Crystal & Space group & Case & Theory & Remark & Result & experiment \\
\hline
CaSn2S3 & P-3m1 & - & r²SCAN & without LO-TO splitting & maximum zone-center phonon frequency (no LO-TO splitting) 259 cm-1 & - \\
AcLaTl2Se2S2 & P2/m & +2.25% shear strain between [010] and [100] & r²SCAN & - & E_strained − E_unstrained 1.238 meV per atom; τ_shear 0.550 GPa & - \\
alpha-quartz silicon(IV) oxide & - & +4.5% [1-100]/[0001] shear strain & rigid-ion Morse (force field) & without LO-TO splitting & maximum zone-center phonon frequency (no LO-TO splitting) 1066 cm-1 & unstrained SiO2 (P3221): highest zone-centre phonon 1157 cm⁻¹ (1.5 K, infrared reflectivity fit) \\
Ge3Si2C & P3m1 & under biaxial strain of -0.5% in the (10-10) plane & SG4 & - & average DOS within approximately ±0.2 eV of the Fermi level 0.106 states/eV per atom; E_strained − E_unstrained 0.590 meV per atom; average of the two in-plane principal stresses (tension taken as positive) -1.009 GPa & - \\
GdSnO & P4/nmm & - & LDA & - & net magnetization 2.32 μB/atom & - \\
PbLa2TiO6 & R-3 & - & SevenNet-0 (machine-learned potential) & without LO-TO splitting & maximum zone-center phonon frequency (no LO-TO splitting) 612 cm-1 & - \\
InGaAl2SbAs3 & Cm & - & HSE06 & - & calculated VBM–CBM gap 1.02 eV & - \\
ordered Ga0.2Al0.8N & I-4 & under an applied pressure of 5 GPa & HSE06+BSE & - & refractive index at 589 nm including excitonic effects 2.214 & - \\
MgTiRuIr & F-43m & - & GGA-PBEsol & - & average DOS within approximately ±0.2 eV of the Fermi level 0.698 states/eV per atom; Fermi-surface average of vF 4.438 10⁵ m/s; Voigt–Reuss–Hill shear modulus 90.51 GPa; Young's modulus E in the Hill approximation 235.9 GPa; elastic constant C11 313.8 GPa; elastic constant C12 143.3 GPa & - \\
RbKAuAs & Amm2 & - & r²SCAN & - & average volume per atom 31.3 Å³/atom & - \\
Li2ZnGeS4 & I-42m & - & r2SCAN+SOC & - & E_form -1.04 eV per atom & - \\
Y3As2Bi & P-3m1 & under biaxial strain of +0.8% in the (0001) plane & HSE06 & - & average volume per atom 26.9 Å³/atom & - \\
ordered VW0.5Mo0.5 & Fm-3m & lattice fixed to that of Ta2WMo & HSE06 & - & average DOS within approximately ±0.2 eV of the Fermi level 0.928 states/eV per atom; Fermi-surface average of vF 5.282 10⁵ m/s & - \\
NiC2N2SeS & Cm & - & optB88-vdW & - & net magnetization 0.29 μB/atom & - \\
KHClI & Pm & at 8 GPa & GGA-PBEsol & without LO-TO splitting & maximum zone-center phonon frequency (no LO-TO splitting) 1216 cm-1 & - \\
ordered Cd0.5Mg0.5S0.5Se0.5 & R3m & under biaxial strain of -0.75% in the (0001) plane & GGA-PBEsol & doubtful & direction-averaged optical dielectric constant 5.638; mean long-wavelength refractive index 2.374 & - \\
Sr2SI2 & P-3m1 & - & PET-OMAD-S+D3(BJ) (machine-learned potential) & - & bulk elastic modulus 24 GPa & - \\
Mg2CdHg4S7 & R3m & +1.5% biaxial strain in the (0001) plane, other dimensions held & HSE06 & - & calculated min. direct gap 1.046 eV; E_strained − E_unstrained 4.692 meV per atom; average of the two in-plane principal stresses (tension taken as positive) 1.952 GPa & - \\
Cu2SnCl6 & R3 & under biaxial strain of -3% in the (0001) plane & r2SCAN+D3(BJ) & - & lowest Γ-point phonon frequency excluding acoustic modes (imaginary reported as negative) 64.88 cm-1 & - \\
MgHg2Be2S5 & Imm2 & - & HSE06 & - & calculated min. direct gap 1.793 eV & - \\
KBC & P63/mmc & - & WC & - & average volume per atom 11.3 Å³/atom & - \\
TiNiCuAl & F-43m & - & GGA-PBEsol & - & bulk elastic modulus 165 GPa & - \\
AlPS3Se & P1 & - & GGA-PBEsol & - & lowest Γ-point phonon frequency excluding acoustic modes (imaginary reported as negative) 76.13 cm-1; direction-averaged optical dielectric constant 5.876; mean long-wavelength refractive index 2.424 & - \\
HfAu2Zn & P4/mmm & - & GGA-PBEsol & - & c-axis resistivity scaling figure of merit (ρ0λ) 14.71 10⁻¹⁶ Ω m² & - \\
SiTe & F-43m & - & r2SCAN+rVV10 & - & average DOS within approximately ±0.2 eV of the Fermi level 0.451 states/eV per atom; Fermi-surface average of vF 5.331 10⁵ m/s; total-energy difference E − E_Cmc21 717.4 meV per atom & - \\
BeCdZn2S4 & Cm & - & GGA-PBEsol & - & εs 9.1 & - \\
Mg3Ca & Fm-3m & - & rSCAN & - & E_form -0.05 eV per atom & - \\
Ti3WO8 & Immm & - & BLYP & doubtful: it includes the strain energy of another functional's geometry & E_form -2.88 eV per atom & - \\
silver(I) hexafluoroantimonate (AgSbF6) & R-3 & - & GGA-PBEsol & doubtful & average volume per atom 17.7 Å³/atom & AgSbF6 (Ia-3): volume 14.70 Å³/atom (diffraction) \\
β-Ti3Au & Pm-3n & - & PET-OMat-S (machine-learned potential) & - & E_form -0.37 eV per atom & - \\
Heusler MnRh2Ge & Fm-3m & - & HSE06 & - & calculated VBM–CBM gap 0.00 eV & - \\
Mg5ZnO6 & P-4m2 & under an applied pressure of 3 GPa & r²SCAN & - & calculated min. direct gap 2.905 eV & - \\